PET-OMat-S+D3(BJ) (machine-learned potential) predicts that CsRbMgSe2 (P-4m2, tetragonal) has a lowest optical phonon at the zone centre (negative if imaginary) of 46.70 cm⁻¹.

MACE-MPA-0 (machine-learned potential) gives AgCd2InSe4 (Cm) a lowest optical phonon at the zone centre (negative if imaginary) of 26.36 cm⁻¹.

rVV10 predicts that hexagonal GST225 has a lowest optical phonon at the zone centre (negative if imaginary) of -57.69 cm⁻¹.

DFT-PBEsol predicts that SnSiGe2 (P-4m2, tetragonal) has a lowest optical phonon at the zone centre (negative if imaginary) of 67.03 cm⁻¹.

Stillinger-Weber (force field) gives Hg2Zn2Se2TeS (P3m1, trigonal) a lowest optical phonon at the zone centre (negative if imaginary) of 34.82 cm⁻¹.

DFT-PBEsol gives BaAl2B2O7 (R32, rhombohedral) (+3% biaxial strain in the (0001) plane, other dimensions held) a lowest optical phonon at the zone centre (negative if imaginary) of 64.16 cm⁻¹, a mean electronic relative permittivity of 2.515, a long-wavelength refractive index (mean over directions) of 1.586 and a birefringence (extraordinary less ordinary index) of -0.100. Experiment gives unstrained BaAl2B2O7 (R32) an electronic permittivity of 2.46 (in the basal plane, square of the refractive index at the longest measured wavelength).

DFT (LDA) predicts that a free-standing 2D crystal of moly disulfide (+0.5% uniaxial strain along a shortest lattice vector) has a lowest optical phonon at the zone centre (negative if imaginary) of 289.1 cm⁻¹.

Stillinger-Weber (force field) predicts that Hg2SSe (P3m1) (+1.2% biaxial strain in the (0001) plane) has a lowest optical phonon at the zone centre (negative if imaginary) of 49.84 cm⁻¹.